First-principles data

| formula | space group | case | functional | remark | result | expt. |
|---|---|---|---|---|---|---|
| InZr₈ | I4/mmm | at the lattice parameters of Ti₈In | DFT (r2SCAN) | - | lowest zone-center optical phonon frequency (negative if imaginary) 84.54 1/cm | - |
| AlMgSr₂ | R3m | at the lattice parameters of Sr₂MgZn | r2SCAN+SOC | - | density of states N(E) averaged over approximately EF ± 0.2 eV 0.926 states/eV per atom; mean Fermi speed 3.611 10⁵ m/s | - |
| Ga2AlN2As | P3m1 | - | SOGGA | - | density of states N(E) averaged over approximately EF ± 0.2 eV 0.177 states/eV per atom | - |
| Ti4RhPd | P4/mmm | -3% biaxial strain in the (001) plane, other dimensions held | hybrid DFT (HSE06) | - | theoretical E_gap 0.00 eV | - |
| brannerite-type copper metavanadate | C2/m | - | MVS | - | largest on-site spin moment 0.676 Bohr magnetons | CuV2O6 (P-1): ordered moment = 0.72 μB (for Cu, assuming one of two possible magnetic structures, extrapolated to 0 K, by neutron diffraction, on a powder) |
| AgAlNiZr | P-3m1 | - | PET-OMat-S (machine-learned potential) | - | stiffness matrix element C44 50.41 GPa; Poisson's ratio νH in the Hill approximation 0.322; polycrystalline longitudinal elastic wave velocity vl 5.153 km s⁻¹; polycrystalline shear wave velocity 2.643 km s⁻¹; Debye temperature ΘD from the average sound velocity 344.3 K | - |
| CdCu₂GeS₂Se₂ | Fmm2 | - | DFT (PBEsol) | - | average volume per atom 20.9 Å3/atom | - |
| AlAs₄In₄Sb | R3m | - | DFT (r2SCAN) | - | ΔEf -0.37 eV per atom | - |
| As₂GeSnTe₄Ti₄ | I-42m | pressure: 3 GPa | DFT-LDA | - | average volume per atom 18.9 Å3/atom | - |
| AsLuSSe₃ | P1 | - | AM05 | doubtful: so small a gap may close between the k-points | theoretical E_gap 0.08 eV | - |
| Sr3CaO4 | Pm-3m | +0.5% uniaxial strain along [001] | DFT (PBEsol) | - | average volume per atom 16.2 Å3/atom | - |
| Ru₂VZn | P4/mmm | - | M06-SX | - | theoretical E_gap 0.00 eV | - |
| Ag₂Cl₆PbSr | R-3 | pressure: 4.5 GPa | DFT (PBEsol) | - | lowest zone-center optical phonon frequency (negative if imaginary) 29.88 1/cm; mean clamped-ion dielectric constant 4.332; directionally averaged long-wavelength refractive index 2.082; birefringence (ne − no) 0.090 | - |
| β-mercury sulfide | - | +3% equibiaxial strain in (001) | LDA+SOC | without LO-TO splitting | highest phonon wavenumber at q = 0 (without LO–TO splitting) 186 1/cm | HgS (F-43m): highest zone-centre phonon = 177 cm⁻¹ (film, optical spectra) |
| TiNb3B4 | Pmm2 | - | DFT (PBEsol) | - | ΔEf -0.87 eV per atom | - |
| HfInTiZn | P4mm | +1.2% equibiaxial strain in (001) | DFT (r2SCAN) | - | lowest zone-center optical phonon frequency (negative if imaginary) 95.92 1/cm | - |